Simulation summary

| formula | symmetry | system | theory | remark | result | observed |
|---|---|---|---|---|---|---|
| cubic TiC | - | - | DFT (PBEsol) | - | volume 9.9 Å³/atom | volume 10.13 Å³/atom (diffraction) |
| rhombohedral ordered Mg0.5Zn0.5Se | R3m | - | DFT (PBE) | without LO-TO splitting | highest zone-center phonon frequency 283 cm-1 | - |
| rhombohedral CdK4Sb2 | R-3m | - | DFT-LDA | - | elastic constant C13 6.89 GPa; elastic constant C33 35.11 GPa; elastic constant C44 3.25 GPa; Poisson's ratio (Hill average) 0.308; longitudinal speed of sound in a polycrystal 2.800 km/s; transverse speed of sound in a polycrystal 1.475 km/s | - |
| zinc-blende ZnSe | F-43m | - | DFT (PBEsol) | - | hole mass (harmonic mean over directions) 0.217 m_e; shear modulus (Hill average) 28.72 GPa; Young's modulus (Hill average) 75.18 GPa; elastic constant C11 89.27 GPa; elastic constant C12 53.72 GPa | hole mass 0.6 m_e (density-of-states), shear modulus 28.5 GPa (polycrystal), Young's modulus 69 GPa, C11 80 GPa (300 K), C12 48.8 GPa (298 K) |
| monoclinic NbAlO4 | C2/c | - | DFT-LDA | - | formation energy -3.18 eV/atom | - |
| cubic RhMoNbTi | F-43m | - | DFT (PBEsol) | - | elastic constant C44 77.93 GPa; Drude plasma energy (mean over directions) 4.120 eV; resistivity times mean free path, ρλ (mean over directions) 13.64 10⁻¹⁶ Ω m²; Poisson's ratio (Hill average) 0.311; longitudinal speed of sound in a polycrystal 6.180 km/s; transverse speed of sound in a polycrystal 3.235 km/s | - |
| CaC2-type BaO2 | - | - | HSE06@PBE | - | theoretical smallest direct gap 3.953 eV | - |
| rock-salt SrTe | Fm-3m | - | DFT (PBEsol) | - | elastic constant C44 14.88 GPa; Poisson's ratio (Hill average) 0.246; longitudinal speed of sound in a polycrystal 3.629 km/s; transverse speed of sound in a polycrystal 2.105 km/s; elastic Debye temperature 210.8 K | - |
| In2AlN3 | I-4m2 | +2.4% uniaxial strain along [001] | DFT (PBEsol) | - | lattice constant a 3.340 Å; lattice constant c 14.74 Å; density 6.030 g/cm³; mean distance to the nearest neighbour 2.040 Å; shortest distance from N to its first shell of neighbours 1.937 Å; longest distance from N to its first shell of neighbours 2.155 Å | - |
| trigonal AlInScN3 | P3m1 | +3% uniaxial strain along [0001], other dimensions held | DFT-LDA | - | theoretical smallest direct gap 1.929 eV | - |
| tetragonal AlGa2InAs4 | P-4m2 | - | DFT (PBEsol) | - | density 5.010 g/cm³; mean distance to the nearest neighbour 2.482 Å; lattice constant a 4.081 Å; lattice constant c 11.56 Å; mean distance from the As site to its 4 nearest neighbours 2.502 Å | - |
| trigonal ZnTl2Y3 | P-3m1 | - | PET-OMAD-S (machine-learned potential) | - | transverse speed of sound in a polycrystal 1.675 km/s; elastic Debye temperature 192.1 K | - |
| elpasolite YNaCs2Br6 | - | - | DFT (PBEsol) | - | mean electron effective mass 1.18 m_e | - |
| tetragonal SnAs | I4mm | - | DFT (r2SCAN) | - | phonon-limited resistivity at 300 K 10.1 μΩ cm | SnAs (Fm-3m): resistivity 50 μΩ cm (298 K) |
| rhombohedral ordered Mg0.5Zn0.5O | R3m | - | DFT (PBEsol) | - | elastic constant C33 223.6 GPa; elastic constant C44 36.23 GPa; Poisson's ratio (Hill average) 0.355; longitudinal speed of sound in a polycrystal 6.678 km/s; transverse speed of sound in a polycrystal 3.169 km/s; elastic Debye temperature 465.5 K | - |
| InBN2 | P-4m2 | - | PBEsol on HSE06 bands+SOC | - | electron mobility at 300 K (mean over directions) 704.3 cm²/(V s); electron mobility at 300 K (in the basal plane) 711.0 cm²/(V s); electron mobility at 300 K (along c) 690.9 cm²/(V s); hole mobility at 300 K (mean over directions) 86.59 cm²/(V s); hole mobility at 300 K (in the basal plane) 88.11 cm²/(V s); hole mobility at 300 K (along c) 83.56 cm²/(V s) | - |
| B1 RbCl | - | - | DFT (PBEsol) | - | longitudinal speed of sound in a polycrystal 3.109 km/s; transverse speed of sound in a polycrystal 1.710 km/s; elastic Debye temperature 173.5 K | longitudinal speed of sound 3.093 km/s (NaCl structure, polycrystal, derived from elastic constants and density, VRH average), transverse speed of sound 1.66 km/s (at 298 K), Debye temperature 168.8 K (NaCl structure, 0 K, from elastic constants, low-temperature limit) |
| AlBN2 | Pmc21 | - | HSE06@PBE | - | theoretical band gap 5.43 eV | - |
| Nb2W2CN | P4mm | - | PET-MAD-S 1.6 (machine-learned potential) | without LO-TO splitting | highest zone-center phonon frequency 639 cm-1 | - |
| GaAl2P2As | I-4m2 | - | DFT (PBEsol) | - | formation energy -0.46 eV/atom | - |
| tetragonal AlAgTe2 | I-42d | - | DFT (PBE) | - | hole mass (harmonic mean over directions) 0.241 m_e | - |
| trigonal ordered Sc0.5Ga0.5N | P3m1 | at 10 GPa | hybrid DFT (HSE06) | - | theoretical smallest direct gap 3.763 eV | - |
| rhombohedral ordered Hg0.5Zn0.5S | R3m | - | PET-OMAD-S (machine-learned potential) | - | volume 22.1 Å³/atom | - |
| cubic Ru2P | Fm-3m | - | DFT (PBE) | - | bulk modulus 248 GPa | - |